{"compound": "LuV30C30H", "space_group": "R-3", "method": "r2SCAN meta-GGA", "formation energy [eV/atom]": -0.53}
{"compound": "Cd27Be6Ga2S35", "space_group": "P1", "method": "r2SCANh", "formation energy [eV/atom]": -0.86}
{"compound": "silicon carbide", "space_group": "R3m, rhombohedral", "method": "HSE06+D3", "formation energy [eV/atom]": -0.35, "measured": "SiC (phase not stated): formation enthalpy -65.3 kJ/mol (298 K, marked uncertain)"}
{"compound": "PtAs2", "space_group": "Pa-3", "method": "r2SCAN meta-GGA", "formation energy [eV/atom]": -0.59, "measured": "formation enthalpy -175.7 kJ/mol, or -0.6071 eV/atom (powder, 298 K, torsion effusion decomposition pressures)"}
{"compound": "BiLa₃O₃", "space_group": "P4₂/mnm, tetragonal", "method": "r2SCAN meta-GGA", "formation energy [eV/atom]": -3.02}
{"compound": "AlCo₃Sc₂", "space_group": "P6₃/mmc, hexagonal", "method": "r2SCAN meta-GGA", "formation energy [eV/atom]": -0.38}
{"compound": "Ti2N", "space_group": "Fd-3m", "method": "r2SCAN meta-GGA", "formation energy [eV/atom]": -1.37, "measured": "Ti2N (P42/mnm): formation enthalpy -397.4 kJ/mol (handbook value quoted as experimental)"}
{"compound": "BiNa₂O₆Sb", "space_group": "R3, rhombohedral", "method": "r2SCAN meta-GGA", "formation energy [eV/atom]": -1.53}
{"compound": "C₁₁Ta₉Zr₄", "space_group": "P1̄, triclinic", "method": "r2SCAN meta-GGA", "formation energy [eV/atom]": -0.83}
{"compound": "Y2CI2", "space_group": "P-3m1", "method": "r2SCAN+rVV10", "formation energy [eV/atom]": -1.21}
{"compound": "Li₂Mo₃N₁₀Si₂Ta₂", "space_group": "R3m, rhombohedral", "method": "DFT (PBEsol)", "formation energy [eV/atom]": -0.94}
{"compound": "GeO₇Si₃", "space_group": "P3₂, trigonal", "method": "HSE06 hybrid DFT", "formation energy [eV/atom]": -2.56}